DFT (r2SCAN) predicts that Au3TaS2Te2 (Cmm2) (-1.6% biaxial strain in the (010) plane) has a volume per atom of 27.8 Å^3/atom.
DFT (PBEsol) gives ZrAl₂PbO₆ (P4/mmm) a volume per atom of 10.1 Å^3/atom.
rev-vdW-DF2 predicts that NiN6H12O4 (C2/m) has a volume per atom of 8.1 Å^3/atom.
Measurements on unstrained SiO2 (P3221) find a volume of 12.57 Å³/atom (diffraction). non-SCC DFTB (tight binding) gives SiO₂ (Cmce) (under uniaxial strain of +1% in the [010] direction) a volume per atom of 16.6 Å^3/atom.
DFT (r2SCAN) predicts that ordered Sn₀.₂₅Si₀.₇₅O₂ (P4̄m2) has a volume per atom of 19.3 Å^3/atom.
DFT (PBEsol) gives Hg₂P₃Cl (C2/c) (under uniaxial strain of +0.8% in the [100] direction) a volume per atom of 21.7 Å^3/atom.
DFT (PBE) predicts that ordered Sc₀.₅Ga₀.₂₅Al₀.₂₅N (P3m1) (P = 3 GPa) has a volume per atom of 12.7 Å^3/atom.
DFT (PBE) gives AuInSb₂ (C2/m) a volume per atom of 25.5 Å^3/atom.